Calculated properties

## CaSb₂Zn₂ (#164)
GGA-PBEsol results
remark: without LO-TO splitting
maximum zone-center phonon frequency (no LO-TO splitting): 185 cm-1

## antifluorite Li₂Se, external pressure of 4 GPa
vdW-DF-cx results
atomic volume: 16.5 Å3/atom
experiment: Li2Se (Fm-3m) at ambient pressure: volume 18.05 Å³/atom (diffraction)

## CsCl-type MoTa
optB88-vdW results
atomic volume: 16.8 Å3/atom

## ordered Sc₀.₅Al₀.₅N (#156)
LDA results
lowest optical phonon frequency at Γ (imaginary shown as negative): 217.9 cm-1

## hexagonal SZn
HSE03 results
calculated minimum vertical band gap: 3.323 eV
experiment: band gap 3.91 eV (2H, 2 K, gap at Gamma)

## calcite (CCaO₃)
PET-OMat-S (machine-learned potential) results
atomic volume: 12.7 Å3/atom
experiment: volume 12.26 Å³/atom (diffraction)

## La₃LuS₄ (#221)
GGA-PBE results
calculated band gap: 0.00 eV

## hexagonal GaP
GGA-PBEsol results
D_calc: 4.158 g/cm3
mean nearest-neighbour distance: 2.352 angstrom
lattice parameter a: 3.833 angstrom
c: 6.320 angstrom
mean distance between the gallium site and the 4 closest atoms: 2.355 angstrom
experiment: GaP (P63mc): a = 3.842, c = 6.335 Å (nanostructure, synchrotron X-ray diffraction); GaP (zinc blende, F-43m): density 4.138 g/cm³